- VBSeS3 (space group C2/m): r2SCAN+rVV10 V/N 18 Å³/atom
- Cs3In5Ga4 (space group I-4m2): r2SCAN+rVV10 V/N 30 Å³/atom
- orthorhombic Ni$_{3}$Sr$_{6}$O$_{10}$ (space group Immm, No. 71): r2SCAN V/N 14 Å³/atom
- monoclinic NbGaO$_{3}$ (space group P2$_{1}$, No. 4), no spin: r2SCAN V/N 13 Å³/atom
- tetragonal Al$_{3}$NTe$_{3}$ (space group P4/m, No. 83): r2SCAN+rVV10 V/N 31 Å³/atom
- monoclinic FeP$_{3}$N$_{6}$ (space group C2, No. 5): r2SCAN+rVV10 V/N 11 Å³/atom
- hexagonal FeMgC$_{2}$ (space group P6$_{3}$/mmc, No. 194): r2SCAN V/N 10 Å³/atom
- BiRuF7 (space group Pnnm), no spin: r2SCAN+rVV10 V/N 14 Å³/atom
- orthorhombic TiZrAs$_{2}$Te$_{2}$ (space group Pmmm, No. 47): r2SCAN+rVV10 V/N 21 Å³/atom
- La6O8(O2) (space group C2/m): r2SCAN V/N 16 Å³/atom
- tetragonal PdMn$_{3}$ (space group P4/mmm, No. 123): r2SCAN V/N 15 Å³/atom
- monoclinic Sn$_{2}$Sb$_{2}$O$_{5}$ (space group P2$_{1}$/c, No. 14): r2SCAN+rVV10 V/N 15 Å³/atom
- hexagonal AlAg$_{3}$Ge$_{2}$ (space group P6$_{3}$/mmc, No. 194): r2SCAN V/N 17 Å³/atom
- Ti2CO2 (space group C2/m): r2SCAN+rVV10 V/N 11 Å³/atom
- tetragonal Co$_{6}$Cu$_{3}$Se$_{8}$ (space group P-4m2, No. 115): r2SCAN V/N 20 Å³/atom
- monoclinic platinum diphosphide (PtP$_{2}$) (space group C2/c, No. 15): r2SCAN+rVV10 V/N 17 Å³/atom [measured: PtP2 (Pa-3): volume 15.40 Å³/atom (diffraction)]
- TaVFe4 (space group F-43m): r2SCAN V/N 13 Å³/atom
- CoF2 (space group Fm-3m): r2SCAN+U V/N 10 Å³/atom [measured: CoF2 (P42/mnm): volume 11.69 Å³/atom (diffraction)]
- tetragonal ditantalum pentoxide (Ta$_{2}$O$_{5}$) (space group I4$_{1}$/amd, No. 141): r2SCAN+U+rVV10 V/N 14 Å³/atom [measured: Ta2O5 (Pmmm): volume 12.73 Å³/atom (diffraction)]
- Bi2SnSb2Se4 (space group P-3m1): optB86b-vdW V/N 29 Å³/atom
- rhombohedral In$_{8}$C (space group R-3m, No. 166): r2SCAN V/N 25 Å³/atom
- AlAsO4 (space group P-421m): r2SCAN V/N 9 Å³/atom [measured: AlAsO4 (P3121): volume 13.63 Å³/atom (293 K, diffraction)]
- trigonal AlScPdTe$_{5}$ (space group P3m1, No. 156), no spin: r2SCAN+rVV10 V/N 29 Å³/atom
- rhombohedral BaNi$_{2}$Fe$_{8}$O$_{19}$Te$_{2}$ (space group R3, No. 146): r2SCAN+U+rVV10 V/N 12 Å³/atom
- monoclinic Ga$_{2}$MgGeO$_{6}$ (space group P2/c, No. 13): r2SCAN V/N 11 Å³/atom
- monoclinic GaBiO$_{3}$ (space group Cm, No. 8): r2SCAN+rVV10 V/N 13 Å³/atom
- rhombohedral Cu$_{2}$Y$_{2}$S$_{3}$ (space group R-3m, No. 166): r2SCAN V/N 18 Å³/atom
- orthorhombic GeB$_{2}$Se$_{5}$ (space group C222$_{1}$, No. 20): r2SCAN+rVV10 V/N 29 Å³/atom
- orthorhombic GaScTe$_{2}$Se (space group Cmc2$_{1}$, No. 36): r2SCAN+rVV10 V/N 29 Å³/atom
- BiGeSe4 (space group P-1): r2SCAN+rVV10 V/N 28 Å³/atom
- monoclinic Rh$_{7}$Y$_{4}$Ge$_{6}$ (space group C2/m, No. 12): r2SCAN V/N 18 Å³/atom
- rhombohedral Y$_{2}$Sr$_{3}$P$_{4}$ (space group R3, No. 146): r2SCAN V/N 27 Å³/atom